Calculations on V$_3$Ta$_2$Si in P6$_3$/mmc (ε$_{biax}$ = +3% in the (0001) plane) with GGA-PBE yield a mean density of states in a window of roughly ±0.4 eV centred on E$_F$ of 1.090 states/eV per atom, an energy relative to the unstrained structure of 21.11 meV atom⁻¹ and an average in-plane stress (tensile positive) of 6.663 GPa.
With optB86b-vdW, we obtain for GaYN$_2$ in R-3m a hole effective mass (harmonic mean over directions) of 0.697 mₑ.
With PET-OMat-S (machine-learned potential), we obtain for AlGa$_2$P$_3$ in Cmc2$_1$ (ε$_{biax}$ = +0.8% in the (100) plane) a cell volume per atom of 21.1 Å^3/atom.
Calculations on Ti2MnFe in P4/mmm (+2.25% biaxial strain in the (001) plane, other dimensions held) with CHGNet 0.3.0 (machine-learned potential) yield an energy relative to the unstrained structure of 14.74 meV atom⁻¹ and an average in-plane stress (tensile positive) of 6.654 GPa.
Calculations on Li$_3$VO$_4$ (lithium orthovanadate) in Pmn2$_1$ (uniaxial strain ε = -0.8% along [010]) with GGA-PBE yield a cell length a of 6.365 Å, a cell length b of 5.429 Å, a lattice parameter c of 5.013 Å, a ρ$_{calc}$ of 2.603 g/cm^3, a mean NN distance of 1.820 Å and a smallest first-neighbour distance of vanadium of 1.726 Å. In experiments on Li3VO4 (Pmn21), a = 6.336, b = 5.456, c = 4.96 Å (powder X-ray diffraction, on the paper's own axes).
Calculations on GeBi$_2$Te$_4$ in I-4m2 with GGA-PBEsol yield a cell volume per atom of 32.4 Å^3/atom. Experiment gives GeBi2Te4 (R-3m) a volume of 29.61 Å³/atom (diffraction).
With GGA-PBE, we obtain for Ba3Ca3GaBiO2 in P-4m2 a cell volume per atom of 27.6 Å^3/atom.
Calculations on GaW$_4$Te$_8$ in F-43m with LDA (remark: doubtful: the average over energy may be far from the value at the Fermi level itself, and can even change the other way) yield a mean density of states in a window of roughly ±0.4 eV centred on E$_F$ of 0.404 states/eV per atom.
Calculations on KScCd2F8 in Cm (+1.5% uniaxial strain along [010]) with MACE-MPA-0 (machine-learned potential) yield a cell volume per atom of 19.1 Å^3/atom.
Calculations on Fe$_4$O$_3$F$_5$ in Amm2 (-2.25% uniaxial deformation along [010], cell otherwise fixed) with GGA-PBE yield a computed electronic band gap of 0.00 eV.
With GGA-PBE, we obtain for Au2ClBr in I41md (-3.6% biaxial strain in the (001) plane) a cell length a of 7.056 Å, a lattice parameter c of 9.337 Å, a ρ$_{calc}$ of 7.277 g/cm^3, a mean NN distance of 2.356 Å, a smallest first-neighbour distance of bromine of 2.437 Å and a first-shell Br bond distance (max.) of 2.437 Å.
Calculations on hexagonal titanium diboride with GGA-PBEsol yield an elastic tensor component C$_{33}$ of 474.5 GPa, an elastic tensor component C$_{44}$ of 275.7 GPa, a Poisson's ratio (Hill) of 0.119, an aggregate compressional wave velocity V$_P$ of 11.68 km/s, a transverse sound velocity v$_t$ of the polycrystalline aggregate of 7.681 km/s and a Debye characteristic temperature from elastic data of 1233 K. In experiments on TiB2 (P6/mmm), the C33 is 462 GPa (hexagonal), the C44 is 260 GPa (single crystal, dynamic resonance), the Poisson's ratio is 0.11 (ceramic, hot pressed), the longitudinal speed of sound is 10.91 km/s (typical polycrystalline ceramic, density 4.48 g/cm3), the transverse speed of sound is 7300 m/s (ceramic, about 1% porous, ultrasonic) and the Debye temperature is 1024 K.
With GGA-PBE, we obtain for B2 AlPd in Pm-3m (ε$_{biax}$ = -0.5% in the (110) plane) a mean density of states in a window of roughly ±0.2 eV centred on E$_F$ of 0.320 states/eV per atom, an average band velocity magnitude at E$_F$ of 10.41 10⁵ m/s, an energy relative to the unstrained structure of 0.582 meV atom⁻¹ and an average in-plane stress (tensile positive) of -1.296 GPa.
With r²SCAN, we obtain for VCuKN$_2$ in P-4m2 (ε$_{biax}$ = -0.5% in the (001) plane) (remark: doubtful) a magnetic moment of 0.20 Bohr magnetons per atom.
With PET-OMat-S+D3(BJ) (machine-learned potential), we obtain for HfSn3O8 in Fmm2 (at 3 GPa) a cell volume per atom of 28.3 Å^3/atom.
With GGA-PBE, we obtain for hcp palladium in P6$_3$/mmc a cell volume per atom of 15.4 Å^3/atom. When Pd (Fm-3m) is measured, the volume is 14.75 Å³/atom (diffraction).